Crystal & Symmetry & Case & Method & Remark & Calculated smallest direct gap [eV] & observed \\
\hline
ordered Cd$_{0.5}$Zn$_{0.5}$Se & R3m, No. 160 & - & PBEsol+D3 & - & 0.852 & Cd0.5Zn0.5Se (alloy, F-43m): band gap = 2.1 eV (experimental value quoted from Adachi's 2009 compilation) \\
CsLi$_2$Cl$_3$ & Cmcm, No. 63 & - & HSE06 & - & 6.921 & - \\
Be$_5$ZnO$_6$ & Cm, No. 8 & biaxially strained by +2% in the (001) plane & HSE06@PBE & - & 5.896 & - \\
Cs$_2$TiBrI$_5$ & I4mm, No. 107 & - & HSEsol & - & 1.624 & - \\
B3 zirconium monocarbide & - & - & PBEsol & - & 0.482 & - \\
smithsonite (ZnCO3) & R-3c & -2.4% uniaxial strain along [0001] & HSE06@PBE & - & 6.919 & - \\
LiInO2 & P41212 & - & mBJ & - & 3.616 & - \\
ordered In$_{0.5}$Ga$_{0.5}$Te & P$\bar{3}$m1, No. 164 & - & HSE06 & - & 0.815 & - \\
Ge2SiN4 & Cc & +1.5% biaxial strain in the (100) plane & HSE06@PBE & - & 4.015 & - \\
wurtzite Si$_{0.5}$Ge$_{0.5}$ & - & -2.4% biaxial strain parallel to (0001), zero out-of-plane strain & HSE06@PBE & - & 1.488 & - \\
3R-indium(II) selenide & - & - & GW (G0W0@PBE) & - & 0.888 & smallest direct gap = 1.35 eV (rhombohedral) \\
Pb$_3$Se$_2$Te & C2/m, No. 12 & - & LDA & doubtful: the gap is so narrow that the bands may be crossed or inverted & 0.154 & - \\
magnesium carbodiimide & R$\bar{3}$m, No. 166 & - & PBE & - & 4.654 & - \\
SrPbTi2O6 & I-42m & - & PBE & - & 1.919 & - \\
rorisite (CaFCl) & P4/nmm & - & WC & - & 5.567 & - \\
Ga$_5$AlN$_6$ & Cm, No. 8 & +4.5% biaxial strain parallel to (100), zero out-of-plane strain & HSE06@PBE & - & 2.397 & - \\